Calculated properties

| crystal | symmetry | case | lab value | functional | remark | result |
|---|---|---|---|---|---|---|
| In2Ga2SSe3 | P3m1 | neutral antisite Se on the S sublattice (SeS), under +1% of biaxial strain in the (0001) plane (on the ordered crystal's own axes), 32-atom cell, from the pure elements | - | r2SCAN+D4+SOC | doubtful: it includes the strain energy of another functional's geometry | formation energy 0.08 eV |
| SbSeI | Pnma | Pb substituting for Sb, 25% Pb | - | PBE+D3(BJ) | - | lattice constant a 8.849 Å; lattice constant b 4.060 Å; lattice constant c 10.45 Å; mean distance from the doped site to its 5 nearest neighbours 3.117 Å; change in volume per atom 1.831 % |
| wurtzite BN (11-20) | - | 6.4 Å film | BN (cubic, F-43m): electron affinity = -0.3 eV | DFT-LDA | - | electron affinity 3.30 eV |
| delafossite AgInO2 | - | - | - | revPBE+D3(BJ) | doubtful | hole mass (harmonic mean over directions) 0.861 m_e |
| ordered Cd0.25Zn0.75O | Pm | Mg dopant on a Zn site (MgZn) (site 1 of 3), 1 in 12 | Cd0.25Zn0.75O (alloy, P63mc): band gap = 2.46 eV (film, near-band-edge luminescence) | HSE06@PBE | - | theoretical widest gap near the Fermi level 2.068 eV; theoretical gap between filled and empty levels 2.068 eV |
| NbMoN2 | P3m1 | - | - | PET-MAD-S 1.6 (machine-learned potential) | - | elastic constant C44 214.1 GPa |
| YF3 (010) | Pnma | 6.9 Å film | - | DFT (PBE) | - | electron affinity 2.03 eV |
| AuHg3S2 | Pmma | - | - | PBE+D3(BJ) | - | formation energy 0.00 eV per atom |
| GaF3 | R-3c | neutral F vacancy (VF), 32-atom cell, F-rich | - | SevenNet-0 (machine-learned potential) | - | formation energy 4.13 eV |
| HfZr3NbC3N2 | Imm2 | - | - | DFT (PBEsol) | - | density of states within about 0.4 eV of the Fermi level 0.278 states/eV per atom; energy of mixing from Hf4NbC3N2 and Zr4NbC3N2 in the Imm2 structure 2.211 meV/atom |
| GaAlNP (11-20) | P3m1 | 10.6 Å film | - | HSE06 hybrid DFT | - | theoretical band gap 1.22 eV |
| Mg2Be4P3N (010) | Cm | 3.5 Å film | - | DFT (PBEsol) | - | surface energy 0.64 J/m² |
| ε-Ti2N | P42/mnm | neutral H interstitial, 24-atom cell, Ti-rich | - | PET-OMat-S (machine-learned potential) | - | formation energy -0.22 eV |
| Sn2PbSeTe2 (11-20) | P3m1 | 6.6 Å film | - | DFT (PBE) | doubtful: it includes the strain energy of another functional's geometry | surface energy 0.41 J/m² |
| VW2Si6 (001) | Fmmm | 13.6 Å film | - | DFT (PBE) | - | density of states within about 0.2 eV of the Fermi level 0.561 states/eV per atom |
| ordered Mg0.5Zn0.5O (110) | P4/mmm | 4.2 Å film | - | PBE+D4 | doubtful: it includes the strain energy of another functional's geometry | surface energy 0.96 J/m² |